Task: estimate the HSE06 result for Ga1 Ir1 Mg1 Ru1 (F-43m, cubic) (fixed MgRuIrSn cell).
Answer: theoretical Eg 0.00 eV

Q: What does SOGGA give for Ca2Ge4AsP3 (Pm)?
A: The DOS within ~0.2 eV of EF is 0.088 states/eV per atom.

Q: What does HSE06 give for Si1 Te1 Y2 (P4/mmm, tetragonal)?
A: The lowest Γ-point phonon frequency excluding acoustic modes (imaginary reported as negative) is 66.10 cm-1.

Task: estimate the HSE06 result for stannite-type Cu2ZnSiTe4 (uniaxial strain ∥ [110]: +1.5%).
Answer: average volume per atom 27.1 Å³ per atom

Q: What does PET-OMAD-S+D3(BJ) (machine-learned potential) give for As1 Cd1 Ga1 S1 (R3m, rhombohedral) (+1% (0001) biaxial strain)?
A: The energy difference ΔE with respect to the unstrained lattice is 1.724 meV atom⁻¹ and the average in-plane stress (tensile positive) is 1.197 GPa.

Task: estimate the PBEsol+SOC result for Mo1 S2 Se2 V1 (P3m1, trigonal).
Answer: magnetization M 0.13 μ_B/atom

Q: What does PET-OMAD-S (machine-learned potential) give for Pd1 Pt2 Te6 (R-3, rhombohedral)?
A: The B0 is 73 GPa.

Task: estimate the MACE-MPA-0 (machine-learned potential) result for Ga6 N1 P1 Sb4 (C222, orthorhombic).
Answer: B0 58 GPa

Task: estimate the PBEsol result for Al4 Co1 Ni1 (P4/mmm, tetragonal) (remark: doubtful).
Answer: mixing energy relative to CoAl2 and NiAl2 in the Fm-3m structure -2.218 meV atom⁻¹

Task: estimate the PBEsol result for Ag1 Ba1 Cd2 Zn1 (Fmm2, orthorhombic).
Answer: lattice parameter along the a axis 6.423 angstrom, length of lattice vector b 6.434 angstrom, c-axis lattice parameter 11.89 angstrom, D_calc 7.238 g/cm3, average nearest-neighbor distance ⟨dNN⟩ 2.854 angstrom and average distance from Ba to its 16 nearest neighbors 3.608 angstrom

Task: estimate the PET-OMat-S (machine-learned potential) result for Ca1 Li2 Se2 (P-3m1, trigonal).
Answer: C44 30.15 GPa, Poisson's ratio νH in the Hill approximation 0.216, longitudinal sound velocity vl (polycrystalline) 4.874 km s⁻¹, shear sound speed (polycrystalline) 2.934 km s⁻¹ and θD from elastic constants 347.9 K

Task: estimate the r2SCAN result for Mn (R-3m, rhombohedral) (at 10 GPa).
Answer: average volume per atom 10.1 Å³ per atom
In the lab, Mn (I-43m) at ambient pressure shows a volume of 12.20 Å³/atom (diffraction).

Task: estimate the PBEsol result for Cl1 Cs1 O2 (C2/c, monoclinic).
Answer: lowest Γ-point phonon frequency excluding acoustic modes (imaginary reported as negative) 21.42 cm-1, mean electronic dielectric constant ε∞ 2.345 and mean long-wavelength refractive index 1.532

Task: estimate the r2SCAN result for Cd1 Mg5 Sn2 Zn4 (I4/mmm, tetragonal) (+0.8% (001) biaxial strain).
Answer: average volume per atom 19.6 Å³ per atom

Task: estimate the rVV10 result for Hf1 S2 Se2 Sn1 (Cm, monoclinic) (ε = -4.5% along [001], all other strain components zero).
Answer: lowest Γ-point phonon frequency excluding acoustic modes (imaginary reported as negative) 47.95 cm-1

Q: What does LDA+U give for Li3 O4 V1 (I-42m, tetragonal)?
A: The lowest Γ-point phonon frequency excluding acoustic modes (imaginary reported as negative) is 245.4 cm-1, the mean electronic dielectric constant ε∞ is 3.339, the mean long-wavelength refractive index is 1.827 and the refractive index difference ne − no is -0.003.

Task: estimate the PET-MAD-S 1.6+D3(BJ) (machine-learned potential) result for Au1 Cu1 Ga2 Se2 Te2 (C2, monoclinic).
Answer: shear sound speed (polycrystalline) 1.704 km s⁻¹ and θD from elastic constants 194.3 K

Task: estimate the HSE06+BSE result for Mg2 O1 S1 (Pmmn, orthorhombic) (at 4 GPa).
Answer: BSE refractive index at 589 nm 2.279

Q: What does PBEsol give for LiLaS2 (R-3m)?
A: The C13 is 27.41 GPa, the C33 is 54.83 GPa, the C44 is 19.44 GPa, the Poisson's ratio νH in the Hill approximation is 0.285, the longitudinal sound velocity vl (polycrystalline) is 4.408 km s⁻¹ and the shear sound speed (polycrystalline) is 2.417 km s⁻¹.

Task: estimate the SevenNet-l3i5 (machine-learned potential) result for Al1 Ca1 Pt1 Sr1 (R3m, rhombohedral).
Answer: lowest Γ-point phonon frequency excluding acoustic modes (imaginary reported as negative) 72.48 cm-1

Task: estimate the PBEsol result for Ni1 Sn2 (Fm-3m, cubic).
Answer: θD from elastic constants 253.9 K

Task: estimate the PET-OMat-S+D3(BJ) (machine-learned potential) result for rhombohedral Bi2Te3 (ε = -3.6% along [1-100], all other strain components zero) (remark: without LO-TO splitting).
Answer: highest Γ-point phonon frequency 152 cm-1
Experiment gives unstrained Bi2Te3 (tetradymite, R-3m) a highest zone-centre phonon of 134 cm⁻¹ (Raman spectroscopy).

Q: What does PBEsol give for Hg3 Mg4 Se7 (R3, rhombohedral)?
A: The average volume per atom is 27.2 Å³ per atom.

Q: What does LDA give for Se6 Sn2 Te1 (P-31m, trigonal)?
A: The formation energy from the elements is -0.21 eV per atom.

Task: estimate the r2SCANh result for Ba1 Cu2 Te2 (I4/mmm, tetragonal).
Answer: theoretical minimum direct band gap 0.900 eV

Task: estimate the PBEsol result for Li2SnGeS4 (I-42m) (remark: without LO-TO splitting).
Answer: highest Γ-point phonon frequency 406 cm-1

Task: estimate the HSE06 result for Au4 La1 Zn1 (F-43m, cubic) (fixed LaPt4Zn cell).
Answer: theoretical Eg 0.00 eV

Task: estimate the rev-vdW-DF2 result for AsSeBr (P63mc).
Answer: lattice parameter along the a axis 3.790 angstrom, c-axis lattice parameter 12.55 angstrom, D_calc 4.971 g/cm3 and average nearest-neighbor distance ⟨dNN⟩ 2.702 angstrom

Q: What does GW (G0W0 from HSE06) give for As1 Ga1 S1 Si1 (P3m1, trigonal)?
A: The theoretical minimum direct band gap is 2.557 eV.

Q: What does r2SCAN give for BeHg2Te3 (Cmc21)?
A: The hole eff. mass (directional harmonic avg.) is 0.172 mₑ.

Task: estimate the PET-OMat-S (machine-learned potential) result for Al1 Ru2 Si1 (Fm-3m, cubic).
Answer: average volume per atom 12.9 Å³ per atom

Q: What does evGW0@PBEsol give for MgAl2TiO6 (R3) (-2.4% uniaxial strain along [0001])?
A: The theoretical Eg is 6.54 eV.